Computed values

formula & symmetry & case & functional & remark & result & measured \\
\hline
NaLaZn2Cd2P4 & Pm & +2% uniaxial strain along [010] & GGA-PBEsol & - & strain energy per atom 2.634 meV per atom; uniaxial tensile stress (negative in compression) 2.120 GPa & - \\
orthorhombic B2NAs & Cmm2 & on the lattice of B2NP & PBE+D3(BJ) & - & mean nearest-neighbour distance 1.544 Å; ⟨d⟩ from the As site to its 3 NNs 1.841 Å & - \\
trigonal Ti2TaWN4 & P3m1 & -1.5% biaxial strain in the (0001) plane & GGA-PBEsol & - & D(E) averaged from about 0.2 eV below to about 0.2 eV above EF 0.388 states/eV per atom; strain energy per atom 11.30 meV per atom; mean in-plane normal stress in the tension-positive convention -12.21 GPa & - \\
trigonal GaAl2P3 & P3m1 & on the lattice of GaAl2As3 & GW (G0W0 from PBE) & - & calculated lowest direct band-gap energy E_dir 1.893 eV & - \\
Pt6GeSi2 & P-6 & - & PET-OMat-S (machine-learned potential) & - & average volume per atom 15.2 Å^3/atom & - \\
rhombohedral YGaN2 & R-3m & - & AM05 & doubtful: the cell is unstable against strain in DFT & stiffness matrix element C44 65.20 GPa; Hill-averaged Poisson ratio 0.353; polycrystalline longitudinal sound velocity 6.316 km/s; transverse elastic wave velocity in the polycrystal 3.010 km/s; Debye temperature (elastic) 441.4 K & - \\
cubic LaAgO3 & Pm-3m & at 5 GPa & r²SCAN & - & calculated energy gap 0.00 eV & - \\
tetragonal TiNbO4 & I-4m2 & +1.2% biaxial strain in the (001) plane & RPBE & - & total magnetic moment per atom 0.11 μB/atom & - \\
hexagonal TaCrN2 & P-6m2 & - & GGA-PBE & not the ground state & total magnetic moment per atom 0.20 μB/atom & - \\
trigonal GeBi4Te7 & P-3m1 & - & HSE03 & - & calculated energy gap 0.63 eV & band gap 0.21 eV (electrical resistivity) \\
monoclinic GeSiO4 & P2 & -1.5% uniaxial strain along [001] & GGA-PBEsol & - & average volume per atom 13.0 Å^3/atom & - \\
orthorhombic RuPdGe2 & Pmn21 & - & GGA-PBE & - & average volume per atom 15.6 Å^3/atom & - \\
cubic perovskite CaSnO3 & Pm-3m & - & r²SCAN & - & a-axis length 4.016 Å; D_calc 5.300 g cm⁻³; mean nearest-neighbour distance 2.175 Å & a = 3.8 Å (diffraction); CaSnO3 (perovskite type, Pnma): density 5.572 g/cm³ (X-ray cell volume) \\
orthorhombic GaAl2Sb2As & Imm2 & - & GGA-PBE & - & electron effective mass 0.05 m_0 & - \\
monoclinic Sc5N4P & C2/m & -1.5% uniaxial strain along [010] & GGA-PBE & - & D(E) averaged from about 0.2 eV below to about 0.2 eV above EF 0.086 states/eV per atom; strain energy per atom 2.713 meV per atom; uniaxial tensile stress (negative in compression) -4.376 GPa & - \\
monoclinic RuCoSi2 & P21 & +3.6% shear strain between [010] and [100] & GGA-PBE & - & total magnetic moment per atom 0.17 μB/atom & - \\
CuTaCo2 & P4/mmm & - & EAM (force field) & doubtful: it relaxed to a cell whose proportions differ from the given one's by over 8% & stiffness matrix element C11 133.6 GPa; stiffness matrix element C12 140.4 GPa; stiffness matrix element C13 134.0 GPa; stiffness matrix element C33 140.3 GPa; stiffness matrix element C44 89.38 GPa & - \\
cubic SiGe7 & P-43m & +1.6% biaxial strain in the (111) plane, other dimensions held & GFN1-xTB (tight binding) & - & strain energy per atom 5.884 meV per atom; mean in-plane normal stress in the tension-positive convention 2.314 GPa & - \\
trigonal PbSi3C4 & P3m1 & +0.75% uniaxial strain along [11-20] & GGA-PBE & - & softest optical mode frequency at q = 0 (negative if unstable) 90.55 cm^-1 & - \\
orthorhombic TaNi3Cu3Ga & Pmmm & at 4 GPa & MACE-MPA-0 (machine-learned potential) & - & average volume per atom 12.2 Å^3/atom & - \\
hexagonal Li2Fe3TeO8 & P63mc & +4.5% biaxial strain in the (0001) plane & GGA-PBE & - & largest on-site spin moment 3.911 μB; strain energy per atom 23.39 meV per atom; mean in-plane normal stress in the tension-positive convention 7.923 GPa & - \\
Cu3Zn2 & R-3m & +1.5% biaxial strain in the (0001) plane & GGA-PBE & - & strain component in the direction normal to (0001) -1.460 % & - \\
Al2B2N3Sb & P3m1 & - & GGA-PBEsol & - & average volume per atom 11.1 Å^3/atom & - \\
Ga2AlAs3 & I-4m2 & - & r2SCAN+D3(BJ) & - & calculated energy gap 1.14 eV & - \\